| compound | space group | case | theory | remark | result | observed |
|---|---|---|---|---|---|---|
| CaBiO3 | #14 | - | r2SCAN | - | formation energy -2.00 eV per atom | - |
| full-Heusler Ba2AuSb | - | neutral antimony vacancy, simulation box of 32 atoms | GAM | doubtful | net spin moment of the cell 0.244 μB; largest spin moment on one atom 0.003 μB | - |
| CaPd2GaGe | P4/nmm | (100) surface, 4.2 Å film | PET-OMAD-S (machine-learned potential) | - | surface energy 0.98 J/m² | - |
| SrRh4Si3 | #123 | neutral silicon vacancy (8-fold site), supercell size: 32 atoms, reference: pure elements | PBEsol | - | formation energy 5.38 eV | - |
| Sr4P2ClBr | P2/m | - | HSE06 | - | formation energy -1.76 eV per atom | - |
| ScMnS2 | #123 | - | LDA | - | density of states within about 0.4 eV of the Fermi level 0.600 states/eV per atom; spin polarisation near the Fermi level -42.79 %; largest spin moment on one atom 3.421 μB; energy of mixing from ScS and MnS in the Fm-3m structure -7.684 meV/atom | - |
| Ge3Se2Te | #156 | iodine dopant on a selenium site (site 1 of 2), 1 out of 8 | optPBE-vdW | - | calculated widest gap near the Fermi level 0.601 eV; calculated gap between filled and empty levels 0.000 eV | - |
| Pt5Au4 | #139 | neutral platinum vacancy (next to 6 Au and 6 Pt), simulation box of 27 atoms | r2SCAN | - | mean outward shift of the defect site's first shell of neighbours -0.049 Å; largest shift of a host atom 0.127 Å | - |
| Ca3Ru4Ga4 | #217 | neutral calcium vacancy, supercell size: 33 atoms, reference: pure elements | PBEsol | - | formation energy 3.33 eV | - |
| HfZr4MoN6 | #156 | tungsten dopant on a zirconium site (site 1 of 4), 1 out of 16 | PBEsol | - | substitution energy 2.73 eV | - |
| double perovskite Ba2YMoO6 | - | cobalt dopant on an yttrium site, 1 out of 4 | PBEsol | doubtful: the cells may be in different spin or electronic states, so their differences needn't come from the stated change | substitution energy 5.92 eV | - |
| GeSi9C2 | #25 | neutral silicon vacancy (site 9 of 9), supercell size: 48 atoms, reference: pure elements | OFR2 | doubtful: it includes the strain energy of another functional's geometry | formation energy 1.29 eV | - |
| BaZnCr2O8 | #148 | - | DD-r²SCANH | - | calculated widest gap near the Fermi level 5.435 eV; calculated gap between filled and empty levels 5.435 eV | - |
| rock salt scandium monoselenide | #225 | lithium dopant on a scandium site, 1 out of 16 | HSE06 | - | substitution energy -0.64 eV | - |
| TaGeSb (100) | #129 | 7.4-Å-thick slab | r2SCAN | - | work function 4.46 eV | - |
| TaW2Mo | #225 | - | SOGGA | - | calculated band gap 0.00 eV | - |
| BaCaAu10 | Pmmm | neutral Au interstitial, 24-atom cell | r2SCAN | - | density of states within about 0.4 eV of the Fermi level 0.324 states/eV per atom | - |
| AlSn4 (001) | #68 | 6.6-Å-thick slab | LDA | doubtful: it includes the strain energy of another functional's geometry | surface energy 0.60 J/m² | - |
| LiCuIn2S4 | #82 | neutral indium-on-copper antisite defect, supercell size: 40 atoms, reference: pure elements | SevenNet-0+D3(BJ) (machine-learned potential) | - | formation energy 0.39 eV | - |
| VMo4Ge3 | I4/mcm | (101) surface, 6.5 Å film | r2SCAN | - | density of states within about 0.2 eV of the Fermi level 0.642 states/eV per atom | - |
| Sr3V2O8 (strontium orthovanadate) | #166 | aluminum dopant on a vanadium site, 12.5% Al doping | TASK | doubtful: the cell's symmetry or starting geometry may have kept it from a lower structure | calculated widest gap near the Fermi level 3.885 eV; calculated gap between filled and empty levels 0.312 eV | undoped Sr3V2O8 (R-3m): optical gap = 3.75 eV (powder, diffuse reflectance edge) |
| RbKAg2Te2 | P-3m1 | (11-20) surface, 11.8 Å film | HSE06 | - | electron affinity 2.77 eV | - |
| BaSnS3 | Pnma | (001) surface, 21.8 Å film | MS0 | - | electron affinity 3.56 eV | - |
| wurtzite gallium(III) phosphide | - | tantalum dopant on a gallium site, 1 out of 18 | HSE06 | - | calculated widest gap near the Fermi level 1.069 eV; calculated gap between filled and empty levels 1.069 eV; net spin moment of the cell 2 μB; largest spin moment on one atom 1.146 μB | GaP (P63mc): band gap = 2.19 eV (nanostructure, film, 10 K, photoluminescence excitation) |
| MgPd3O6 | #65 | lithium dopant on a magnesium site, 1 out of 4 | HSE06 | - | calculated gap between filled and empty levels 0.000 eV | - |
| Mg3MoN4 | #31 | silver dopant on a magnesium site (site 1 of 2), 1 out of 12 | RS-DDH | - | calculated widest gap near the Fermi level 2.654 eV; calculated gap between filled and empty levels 1.316 eV; net spin moment of the cell 1 μB; largest spin moment on one atom 0.251 μB | - |
| CaMoO4 | I41/amd | - | r²SCAN+rVV10 | - | formation energy -2.74 eV per atom | CaMoO4 (I41/a): formation enthalpy = -1541.4 kJ/mol (single crystal, 298 K) |
| PdNi7 | #166 | - | PBEsol | - | formation energy 0.06 eV per atom | - |
| Hf3ZrP4 | #156 | - | PBEsol | - | density of states within about 0.4 eV of the Fermi level 0.264 states/eV per atom | - |
| LuFeNO (110) | #123 | 4.6-Å-thick slab | PBEsol+SOC | - | net magnetic moment 0.98 μB per atom | - |
| CoPtCu2 | #119 | - | MACE-MPA-0 (machine-learned potential) | - | volume 12.7 Å³ per atom | - |
| RbSrSb (100) | #129 | 5.6-Å-thick slab | PET-OMat-S+D3(BJ) (machine-learned potential) | - | surface energy 0.40 J/m² | - |